Computed values

PtTe (P-6m2) by PET-OMat-S (machine-learned potential) (remark: without LO-TO splitting) => top zone-centre optical mode 64 cm^-1 [lab value: PtTe (R-3m): highest zone-centre phonon 185.1 cm⁻¹ (film, Raman)]
Al3BN2P2 (P-4m2), +1.6% uniaxial strain along [001] by hybrid DFT (HSE06) => computed smallest direct gap 1.158 eV
LiCu (P4/mmm) by PET-OMAD-S (machine-learned potential) => Voigt–Reuss–Hill shear modulus 15.47 GPa, E_Hill 42.57 GPa, frequency of the highest optical mode at Γ in the computed cell 465.0 cm^-1, Hill-averaged Poisson ratio 0.376, longitudinal sound speed in the polycrystalline material 4.048 km/s, v_t (polycrystal) 1.806 km/s
TaMoCAs (P3m1) by DFT (PBEsol) => intrinsic resistivity at 300 K 55.6 μΩ cm
NiCu (P4/mmm), on the lattice of IrCu by DFT (r2SCAN) => magnetization M 0.25 μB per atom
AgAl3 (P-6m2) by DFT (PBEsol) => lattice parameter along the a axis 2.893 angstrom, length of lattice vector c 9.011 angstrom, crystal density 4.801 g/cm^3, mean NN distance 2.795 angstrom
fcc Ir (Fm-3m), +2.25% shear strain between [001] and [110] by DFT (r2SCAN) => density of states within about 0.2 eV of the Fermi energy 0.877 states/eV per atom, average v_F 8.127 10⁵ m/s, free-carrier plasma energy averaged over all directions 10.84 eV, orientation-averaged ρλ product 3.700 10⁻¹⁶ Ω m², elastic strain energy 6.248 meV per atom, tangential stress 6.270 GPa [lab value: Ir (Fm-3m): product of resistivity and mean free path 3.8 10⁻¹⁶ Ω m² (film, 295 K, by Fuchs' model, Fuchs-Sondheimer fit of resistivity against thickness)]
AlB2-type titanium diboride by DFT (r2SCAN) => phonon resistivity ρ_ph perpendicular to c at room temperature 6.396 μΩ cm, 300 K lattice-scattering resistivity along c 8.075 μΩ cm, total EPC strength λ 0.126, electronic mean free path at room temperature 37.44 nm [lab value: resistivity 9 μΩ cm (298 K), resistivity 6.5 μΩ cm (single crystal, along c, 293 K)]